DFT results

Calculations on B3As2Sb [I-4m2, tetragonal] (+2.25% shear strain between [001] and [110]) with PBEsol+D3 yield a calculated smallest direct gap of 0.959 eV. Calculations on Zn2PbSeS3 [Cm, monoclinic] (on the lattice of Zn2SnSeS3) with GW (G₀W₀@PBEsol) yield a calculated smallest direct gap of 1.327 eV. Calculations on ZrTi2GeO8 [I-4] with DFT-HSE06 yield a calculated smallest direct gap of 4.170 eV. Calculations on Cu2In2S3Te [C2] with DFT-PBEsol (remark: doubtful: the gap is so narrow that the bands may be crossed or inverted) yield a calculated smallest direct gap of 0.045 eV. With DFT-r2SCAN, we obtain for wurtzite boron phosphide [P6_3mc, hexagonal] (-3.6% uniaxial strain along [0001], other dimensions held) a calculated smallest direct gap of 2.691 eV. In the lab, BP (F-43m) shows a smallest direct gap of 4.25 eV (film, photo- and electroreflectance). With r²SCAN0, we obtain for Rb2TlInO4 [P2/m, monoclinic] (+2% biaxial strain in the (010) plane, other dimensions held) a calculated smallest direct gap of 3.440 eV. Calculations on Li2AlBSe4 [I-4, tetragonal] with AK13 yield a calculated smallest direct gap of 4.277 eV. With DFT-HSE06, we obtain for MgZn2O3 [P3m1] (at 15 GPa) a calculated smallest direct gap of 3.211 eV. Measurements on MgZn2O3 (alloy, P63mc) find a band gap of 3.99 eV (film, optical transmission). With DFT-HSE06, we obtain for Ba4SbBiO [I4mm, tetragonal] a calculated smallest direct gap of 1.142 eV, a harmonic average of the effective mass of holes over crystal directions of 0.267 m_e, an isotropic shear modulus μ (Hill approximation) of 20.03 GPa, a Young's modulus E in the Hill approximation of 49.86 GPa, an elastic modulus C11 of 63.25 GPa and an elastic modulus C12 of 21.65 GPa. With SCAN0, we obtain for InGaAlAs3 [P3m1, trigonal] (+3% uniaxial strain along [0001], other dimensions held) a calculated smallest direct gap of 1.558 eV. Calculations on CdZnSSe [Pmm2, orthorhombic] (-1.2% biaxial strain in the (001) plane) with DFT-HSE06 yield a calculated smallest direct gap of 2.001 eV. In the lab, Cd0.5Zn0.5S0.5Se0.5 (wurtzite, P63mc) shows a band gap of 2.43 eV (film, 300 K, optical transmission). With DFT-HSE06, we obtain for t-zirconia (-2% biaxial strain in the (100) plane) a calculated smallest direct gap of 5.723 eV. Experimentally, ZrO2 (tetragonal, P42/nmc) has a smallest direct gap of 5.87 eV (film, nanostructure, 5 nm layers in Al2O3 nanolaminate, Al2O3 absorption subtracted, optical transmission and reflection). Calculations on bismuth sulfochloride [P3m1, trigonal] (on the lattice of BiSBr) with RS-DDH+SOC yield a calculated smallest direct gap of 2.074 eV. Measurements on unstrained BiSCl (Pnma) find a band gap of 1.9 eV (powder). Calculations on ZrTeS4 [P2/m, monoclinic] (+3.6% shear strain between [100] and [010]) with HSE06+D3 yield a calculated smallest direct gap of 1.614 eV, an elastic strain energy of 0.482 meV atom⁻¹ and a shear stress of 0.182 GPa. Calculations on NbRuAs [F-43m, cubic] (on the lattice of NbRuSb) with DFT (LDA) yield a calculated smallest direct gap of 1.418 eV. Calculations on HgPtCl6 [C2/m, monoclinic] (-1.5% uniaxial strain along [001]) with RS-DDH yield a calculated smallest direct gap of 3.144 eV.